Compound  Space group  Case  Functional  Remark  Computed bandgap [eV]  expt.
Ga1 Ni1 Rh1 Zr1  F4̄3m  -  r2SCAN  -  0.00  -
Cs2Sb2STe2Se  P1  -  TPSSh  -  2.02  -
S2 Sc2 Te1  Immm  (100)-plane biaxial strain: +4.5%, cell clamped out of plane  M11-L  -  1.31  -
ordered Sn₀.₅Ge₀.₅  C2/m  -  LDA  -  0.00  -
rubidium azide  P4/mmm  same cell size and shape as CsN₃  DD-RSH-CAM  -  7.20  -
LaTiAs2  R-3m  -  HSE06  -  0.00  -
Al1 In1 Se3  R3c  same cell size and shape as InAlS₃  PBEsol  -  1.31  -
C54 titanium digermanide  -  -  SCAN  -  0.00  band gap 0 eV (metallic, no gap)
Nb4 Pd1  Fmmm  -  LDA  -  0.00  -
ThCr2Si2-type ScCo₂Si₂  -  -  PBEsol+DMFT  -  0.00  -
lanthanum diselenide  C2/m  -  HSE06  -  2.01  LaSe2 (P21/c): band gap 1.06 eV (film, optical transmission)
Se7 Si5  C2/m  -  HISS  doubtful: it relaxed to a cell whose proportions differ from the given one's by over 8%  0.00  -